First-principles data

HSE06+D3 gives C14H24Si2 (space group C2/m) (at 0.5 GPa) a V/N of 9 Å^3/atom. Measurements on C14H24Si2 (C2/m) at ambient pressure find a volume of 10.27 Å³/atom (173 K, diffraction).

PBEsol gives Rb2TlScCl6 (space group P4/mmm, No. 123) a V/N of 32 Å^3/atom.

MACE-MPA-0 (machine-learned potential) predicts that Ti4CuAl (space group P4/mmm, No. 123) (+1.5% biaxial strain parallel to (110)) has a V/N of 16 Å^3/atom.

SCAN+rVV10 gives AlN (space group F-43m) a V/N of 10 Å^3/atom. When AlN (P63mc) is measured, the volume is 10.43 Å³/atom (diffraction).

r2SCAN gives Hg2Be4S3Se3 (space group P3m1) a V/N of 19 Å^3/atom.

r2SCAN+D4 predicts that C7H7NO2S4 (space group P2_1/c, No. 14) has a V/N of 12 Å^3/atom. When C7H7NO2S4 (P21/c) is measured, the volume is 11.97 Å³/atom (100 K, diffraction).

r2SCAN gives Nb7In (space group Cmmm, No. 65) (P = 3 GPa) a V/N of 18 Å^3/atom.

r2SCAN gives KLaTi2O6 (space group P4/mmm) a V/N of 12 Å^3/atom.

N12 gives LaSc3As4Se4 (space group Pm, No. 6) (+2.25% biaxial strain parallel to (010)) a V/N of 21 Å^3/atom.

SevenNet-l3i5 (machine-learned potential) gives A15 Cr3Rh (space group Pm-3n, No. 223) (+0.5% biaxial strain parallel to (001)) a V/N of 13 Å^3/atom.

HSE06 gives Ag2Al3 (space group I4/mmm) a V/N of 17 Å^3/atom.

HSE06 gives La3O8 (space group P-62m, No. 189) a V/N of 18 Å^3/atom.

rev-vdW-DF2 predicts that C5As4 (space group R3c, No. 161) has a V/N of 21 Å^3/atom.

PET-OMAD-S (machine-learned potential) gives Ga5AlAs4Sb2 (space group P3m1, No. 156) a V/N of 25 Å^3/atom.

PBEsol predicts that Rh4AuIn3 (space group P4/mmm, No. 123) has a V/N of 16 Å^3/atom.

HSE06 gives ScBiO4 (space group Cmmm, No. 65) a V/N of 13 Å^3/atom.